Calculations on Ag3Sb in Pmma with r2SCAN yield an energy of formation of 0.08 eV per atom. In experiments on Ag3Sb (phase not stated), the formation enthalpy is -23 kJ/mol (298 K). With HSEsol, we obtain for Na3AuSe2 in R-3c a computed band gap of 2.87 eV. With PBE0, we obtain for KBiF6 in I4/m a net moment of 0.00 μB per atom. With r2SCAN, we obtain for ThCl2F2 in C2/m an energy of formation of -3.47 eV per atom. Calculations on KLi2WO3F3 in Immm with r2SCAN+rVV10 yield a shear modulus of 28 GPa and a Young's modulus of 72 GPa. Calculations on K2PdC2 in P6_3/mmc with r2SCAN yield a shear modulus of 14 GPa and a Young's modulus of 37 GPa. With r2SCAN+rVV10, we obtain for Tl2HgTiSe4 in I-42m an energy of formation of -0.71 eV per atom. With PBE, we obtain for SmZn3 in Cmcm a shear modulus of 17.4 GPa and a Young's modulus of 48 GPa. Calculations on CoCrVO7 in P-1 with r2SCAN+U yield an energy of formation of -1.71 eV per atom. With r2SCAN, we obtain for La4NiPbSb3 in Immm an energy of formation of -1.15 eV per atom. With r2SCAN+D4, we obtain for As4S7 in P2_1 an energy of formation of 0.01 eV per atom. With PBE, we obtain for VMnNi2Sb2 in P-4m2 a density of 7.52 g/cm³, an energy above competing phases of 109 meV/atom, a cohesive energy of 4.19 eV/atom and a states at Fermi level of 0.74 per eV per atom. Calculations on FeNi3Be4 in P4/mmm with r2SCAN yield a shear modulus of 117 GPa and a Young's modulus of 289 GPa. With r2SCAN, we obtain for GdBe2Si2 in I4/mmm a volume of 14.9 Å³ per atom. Calculations on Na5Cr2Nb3O10 in R3m with r2SCAN yield a computed band gap of 1.43 eV. Calculations on V3ReN2 in I4/mmm with the learned potential PET-OMATPES, at its own relaxed structure and not DFT's yield a volume in a learned potential, at its own relaxed structure of 10.74 Å³ per atom, a formation energy in a learned potential, at its own relaxed structures of -0.765 eV per atom and an energy above rivals in a learned potential, at its own relaxed structures of 267 meV per atom. Calculations on LiMnRuBr6 in P-1 with r2SCAN+U+rVV10 yield a density of 4.78 g/cm³ and an energy above competing phases of 34 meV/atom. Calculations on V(PO4)Cl in C2/c with r2SCAN+U yield a largest atomic moment of 0.80 μB, a magnetisation of 0.00 T and a lead of parallel spins over the best other order of -4 meV per magnetic atom. Calculations on KMn2Zn2As3 in P4mm with HSE06 yield a computed least direct gap of 1.05 eV and a density of 4.58 g/cm³. Calculations on Ag3F8 in P-1 with r2SCAN (remark: the magnetic order is undecided) yield a largest atomic moment of 0.54 μB, a magnetisation of 0.07 T and a lead of parallel spins over the best other order of 0.2 meV per magnetic atom. With r2SCAN, we obtain for Cs2TlAgF6 in Fm-3m a bulk modulus of 48 GPa. With r2SCAN, we obtain for Mn2FeSi in Cmcm a largest atomic moment of 2.95 μB, a magnetisation of 1.94 T, a size of the spin polarisation at Fermi level of 38 % and a lead of parallel spins over the best other order of 55 meV per magnetic atom. With r2SCAN, we obtain for CaLuAu2Si2 in P-6m2 (NSP calculation) an energy of formation of -0.77 eV per atom. With r2SCAN, we obtain for TiSBr in P2_1/m a largest atomic moment of 0.57 μB, a magnetisation of 0.00 T, a size of the spin polarisation at Fermi level of 0.0 % and a lead of parallel spins over the best other order of -20 meV per magnetic atom. Calculations on CuMn2O4 in Imma with r2SCAN+U yield a volume of 10.5 Å³ per atom. As measured, CuMn2O4 (Fd-3m) has a volume of 10.25 Å³/atom (diffraction). Calculations on LiMnCrF6 in P4_2nm with HSE06 yield an energy of formation of -3.03 eV per atom. Calculations on MnZnP in P4/nmm with r2SCAN yield an energy of formation of -0.32 eV per atom. With r2SCAN+rVV10, we obtain for La2I5Br in Pm an energy of formation of -1.84 eV per atom. Calculations on Y3Mg3Al2Si in P-6 with r2SCAN yield a volume of 22.9 Å³ per atom. With r2SCAN, we obtain for Li6SmOs in P4/nmm a density of 3.74 g/cm³, an energy above competing phases of 107 meV/atom and a states at Fermi level of 0.56 per eV per atom. With a learned potential, which relaxed it where DFT didn't, we obtain for KLiN6 in P2/c a volume, as a learned potential alone relaxes it of 14.19 Å³ per atom, a formation energy, as a learned potential alone relaxes it of 0.012 eV per atom and an energy above rivals, as a learned potential alone relaxes it of 110 meV per atom. With r2SCAN+U, we obtain for Cs3Co4O8 in P2 a largest atomic moment of 2.90 μB, a magnetisation of 0.04 T and a lead of parallel spins over the best other order of -376 meV per magnetic atom.